Within DFT (PBE), cubic perovskite PbSnO3 (Pm-3m) is found to have an average volume per atom of 14.2 Å³/atom. Experiment gives PbSnO3 (Fd-3m) a volume of 15.39 Å³/atom (diffraction).
Within MACE-MPA-0 (machine-learned potential), TiNiGe (P4/nmm, #129) is found to have a polycrystalline shear modulus in the Voigt-Reuss-Hill approximation of 52.34 GPa, a polycrystalline Young's modulus (Hill) of 140.2 GPa, an elastic constant C$_{11}$ of 189.4 GPa, an elastic constant C$_{12}$ of 107.0 GPa, an elastic constant C$_{13}$ of 132.4 GPa and an elastic constant C$_{33}$ of 188.8 GPa.
LaAlGa2O6 (R3) was studied in GW (G0W0 from PBE), where its calculated lowest direct bandgap equals 4.951 eV.
GeSi$_2$N$_4$ (Cc, #9) was studied in HSE06 hybrid DFT, where its calculated lowest direct bandgap equals 5.015 eV.
Within DFT (PBEsol), a sheet of VSe2 (remark: doubtful) is found to have a magnetic moment of 0.20 Bohr magnetons per atom.
ZnSiO3 (C2/m) (-0.75% uniaxial strain along [010]) was studied in DFT (PBEsol), where its electron effective mass equals 0.33 m_e.
Within HSE06@PBE, Ge3N4 (I-43d) is found to have a calculated lowest direct bandgap of 3.001 eV.
NiCuBC (Amm2, #38) was studied in PET-OMat-S (machine-learned potential), where its enthalpy of formation equals 0.33 eV/atom.
Pb$_2$YInSe$_5$ (Cmc2$_1$, #36) was studied in MACE-MPA-0 (machine-learned potential), where its bulk modulus K equals 17 GPa.
Within SevenNet-l3i5+D3(BJ) (machine-learned potential), Y$_2$GeSiO$_7$ (Cm, #8) is found to have a polycrystalline shear modulus in the Voigt-Reuss-Hill approximation of 49.59 GPa and a polycrystalline Young's modulus (Hill) of 131.9 GPa.
Within DFT (PBE), Ru$_4$Ge$_3$Si (R3, #146) (-1% (0001) biaxial strain) is found to have an energy difference ΔE with respect to the unstrained lattice of 3.561 meV/atom and a mean in-plane stress σ$_∥$ (positive = tensile) of -3.935 GPa.
Within DFT-LDA, LaMnSi (P4/nmm, #129) (AFM, alternating (100) planes) is found to have a density of states within about 0.4 eV of the Fermi energy of 1.211 states/eV per atom and a largest atomic spin magnetic moment of 2.032 Bohr magnetons. As measured, LaMnSi (P4/nmm) has an ordered moment of 3.27 μB (for Mn, at 1.4 K, by neutron diffraction, on a polycrystal).
NbFeSb (F-43m) was studied in DFT (PBEsol), where its average volume per atom equals 17.0 Å³/atom.
Tl2CO (P3m1) was studied in SevenNet-l3i5 (machine-learned potential), where its polycrystalline shear modulus in the Voigt-Reuss-Hill approximation equals 25.23 GPa, its polycrystalline Young's modulus (Hill) equals 67.37 GPa, its elastic constant C$_{11}$ equals 109.7 GPa, its elastic constant C$_{12}$ equals 58.79 GPa, its elastic constant C$_{13}$ equals 46.10 GPa and its elastic constant C$_{33}$ equals 96.36 GPa.
GaSbSeTe$_2$ (Imm2, #44) was studied in DFT (PBEsol), where its density of states within about 0.2 eV of the Fermi energy equals 0.348 states/eV per atom.
Within HSE06@PBE, YGa$_2$N$_3$ (P3m1, #156) (fixed InGa$_2$N$_3$ cell) is found to have a calculated lowest direct bandgap of 2.664 eV.
TaSn3Se5Te3 (Pm) was studied in revTPSS, where its density of states within about 0.4 eV of the Fermi energy equals 0.432 states/eV per atom.
Within DFT (PBE), ReNiBi (F$\bar{4}$3m, #216) is found to have a density of states within about 0.2 eV of the Fermi energy of 1.168 states/eV per atom, an average electron speed at the Fermi level of 2.616 10⁵ m/s, a spin polarisation near the Fermi level of -49.57 % and a largest atomic spin magnetic moment of 1.645 Bohr magnetons.
Within PET-OMat-S (machine-learned potential), KTaO$_3$ (potassium metatantalate) (Pm$\bar{3}$m, #221) (-1% (001) biaxial strain) is found to have an average volume per atom of 12.8 Å³/atom. Experimentally, unstrained KTaO3 (Pm-3m) has a volume of 12.69 Å³/atom (298 K, diffraction).
A sheet of MgZnPI (+3% uniaxial strain in its plane, at right angles to a shortest lattice vector) was studied in DFT-LDA (remark: doubtful), where its EA equals 2.50 eV.
ZnIn$_2$SiO$_6$ (R$\bar{3}$, #148) (+3% (0001) biaxial strain) was studied in DFT (PBE), where its electron effective mass equals 0.18 m_e.
YPt (Pnma) (on the lattice of YNi) was studied in DFT (PBE), where its density of states within about 0.2 eV of the Fermi energy equals 0.565 states/eV per atom.
Au3In2Sn (C2/m) was studied in PET-OMAD-S (machine-learned potential), where its polycrystalline shear modulus in the Voigt-Reuss-Hill approximation equals 9.92 GPa and its polycrystalline Young's modulus (Hill) equals 28.60 GPa.
Pb$_2$NiN$_2$ (I4/mmm, #139) (under an applied pressure of 12 GPa) was studied in rev-vdW-DF2, where its cell length a equals 3.541 Å, its lattice constant c equals 11.69 Å, its calculated density equals 11.35 g/cm^3, its mean distance to the closest neighbouring atom equals 2.043 Å, its shortest Ni nearest-neighbour distance equals 1.807 Å and its longest center-to-vertex distance in the Ni coordination polyhedron equals 1.807 Å.